Calculated properties

Ag<sub>2</sub>CaPbSSe<sub>3</sub> [#1] / PET-MAD-S 1.6 (machine-learned potential) / volume 25.9 Å3/atom
wolframite-type indium niobate / HSE06 / theoretical minimum direct band gap 5.037 eV / directionally averaged hole effective mass (harmonic mean) 1.852 m_e
CO2 [Pa-3], at 4 GPa / r2SCAN+D4 / volume 11.3 Å3/atom [measured: CO2 (Pa-3) at ambient pressure: volume = 14.82 Å³/atom (150 K, diffraction)]
Al<sub>4</sub>Co<sub>5</sub>Ti [#123], +3% strain applied along the [110] axis / PBEsol / N(E) within ~0.2 eV of E<sub>F</sub> 0.503 states/eV per atom / spin polarization around the Fermi energy 7.89 % / largest on-site spin moment 0.298 μB / E(ε) − E(0) 9.030 meV per atom / axial stress under uniaxial loading (tensile positive) 8.706 GPa
O<sub>6</sub>SSb<sub>2</sub> [#68] / HSE06 / volume 12.5 Å3/atom
Cs<sub>2</sub>HgSe<sub>2</sub> [#12] / AM05 (remark: doubtful: it includes the strain energy of another functional's geometry) / formation energy from the elements -0.99 eV per atom
ScAl4N5 [Immm] / r2SCAN / formation energy from the elements -1.56 eV per atom
H<sub>6</sub>NaO<sub>6</sub>P [#19], 5 GPa / r2SCAN / static dielectric constant 5.6
AtBr<sub>2</sub>I [#36] / LDA / formation energy from the elements -0.44 eV per atom
NaAgC2 [P42/mmc] / PBEsol / min. optical phonon freq. at Γ (imag. as negative) -80.59 cm-1
Ba2Sc2O5 [P4/mmm], at 6 GPa / HLE16 / theoretical minimum direct band gap 3.214 eV
Co<sub>7</sub>W [#225] / BEEF-vdW / formation energy from the elements 0.08 eV per atom
Br<sub>2</sub>Cl<sub>2</sub>MgNa<sub>2</sub> [#65] / SevenNet-0+D3(BJ) (machine-learned potential) / bulk elastic modulus 21 GPa
Ne (neon) [#229], (001) in-plane biaxial strain of +2% / HSE06+BSE / E<sub>b</sub> (lowest direct exciton) 3.930 eV / lowest bright exciton energy 10.76 eV / BSE refractive index at 589 nm 1.164 [measured: unstrained Ne (solid): exciton binding energy = 4.22 eV (n=1 bulk exciton, J=3/2, gap minus n=1 energy)]
matlockite-type BaFI [#129] / PBEsol / theoretical VBM–CBM gap 3.74 eV
Au<sub>4</sub>Cr<sub>3</sub>Pt [#10], +2.4% axial strain along [100] at fixed cross-section / PBEsol / N(E) within ~0.4 eV of E<sub>F</sub> 0.681 states/eV per atom / largest on-site spin moment 3.421 μB / E(ε) − E(0) 7.144 meV per atom / axial stress under uniaxial loading (tensile positive) 5.891 GPa